PBE run on L12 Ni3Ge in Pm-3m, at 4 GPa (remark: without LO-TO splitting) finished: maximum zone-center phonon frequency (no LO-TO splitting) = 300 cm-1
PBEsol run on cubic MgLiBi in F-43m finished: second-order elastic constant C44 = 23.78 GPa, Poisson's ratio ν_H in the Hill approximation = 0.305, polycrystalline P-wave velocity = 3.166 km/s, transverse wave speed c_T in a polycrystalline solid = 1.678 km/s, Debye temperature from elastic constants = 197.5 K
PBEsol run on trigonal Hf2TiC3 in P-3m1 finished: density of states N(E) averaged over approximately E_F ± 0.2 eV = 0.148 states/eV per atom, G_Hill = 185.0 GPa, E_Hill = 445.6 GPa, second-order elastic constant C11 = 492.9 GPa, second-order elastic constant C12 = 125.2 GPa, second-order elastic constant C13 = 137.4 GPa
LDA run on zinc blende cadmium(II) sulfide, +2.25% biaxial strain in the (110) plane, other dimensions held finished: calculated smallest valence-to-conduction band gap at the same k-point = 0.797 eV [observed: unstrained CdS (sphalerite, F-43m): band gap 2.42 eV (298 K)]
r²SCAN run on rock-salt TaC in Fm-3m (remark: doubtful) finished: density of states N(E) averaged over approximately E_F ± 0.4 eV = 0.288 states/eV per atom
PBEsol run on SrZnPF in P4/nmm finished: average volume per atom = 17.7 Å³/atom [observed: volume 18.31 Å³/atom (diffraction)]
PBEsol run on tetragonal Pb2SnS3 in I4/mmm finished: average volume per atom = 25.0 Å³/atom
PET-OMat-S (machine-learned potential) run on orthorhombic NbMoN2 in Pmm2 finished: formation enthalpy = -0.78 eV per atom